First-principles data

β-Y2Si2O7 (space group C2/m) by PBEsol -> a-axis lattice constant 6.854 Å, unit-cell parameter b 8.966 Å, unit cell dimension c 4.740 Å, crystallographic density Dx 4.030 g/cm3, nearest-neighbor distance averaged over all atoms 1.746 Å, lattice angle β of the conventional cell 101.8 degrees [measured: a = 6.873, b = 8.97, c = 4.718 Å (298 K, on the paper's own axes), density 4.02 g/cm³ (β, theoretical (X-ray) density)]
TlIn (space group R-3m), (11-20) facet, 7.0 Å thin film by r²SCAN -> density of electronic states g(E) within roughly 0.2 eV on either side of the Fermi level 0.469 states/eV per atom
HfZrO4 (space group I41/a), (110) surface, 3.5 Å film by LDA -> nearest-neighbor distance averaged over all atoms 1.971 Å, distance between the top and bottom atomic planes of the slab 1.907 Å, minimum distance between any two atoms 1.967 Å
TiNbGe4 (space group F222), (110) facet, 4.4 Å thin film by PBE -> density of electronic states g(E) within roughly 0.2 eV on either side of the Fermi level 0.428 states/eV per atom
cubic AlAs, Ge replacing As, on 1 of 27 sublattice sites by revPBE (remark: doubtful: it includes the strain energy of another functional's geometry) -> substitutional energy 1.93 eV
Mg5HgSTeSe4 (space group Cm) by MACE-MPA-0 (machine-learned potential) -> bulk elastic modulus 43 GPa
Be3La2As3P (space group Amm2) by AM05 (remark: doubtful: it includes the strain energy of another functional's geometry) -> E_form -0.55 eV/atom
anti-CdI2-type Ta2C by LDA (VWN) -> density of electronic states g(E) within roughly 0.4 eV on either side of the Fermi level 0.286 states/eV per atom
IrPd (space group R-3m) by LDA -> density of electronic states g(E) within roughly 0.2 eV on either side of the Fermi level 1.323 states/eV per atom, ⟨vF⟩ 4.469 10⁵ m/s
cubic Laves phase ZrW2, neutral vacancy on the W sublattice, supercell size: 24 atoms by PBEsol -> density of electronic states g(E) within roughly 0.4 eV on either side of the Fermi level 0.746 states/eV per atom
Sc5InN6 (space group C2/m), (100) facet, 4.8 Å thin film by TPSS (remark: doubtful: it includes the strain energy of another functional's geometry) -> surface energy γ 3.11 J m⁻²
ordered Al0.75Ga0.25Te (space group I422) by PBEsol -> E_form -0.21 eV/atom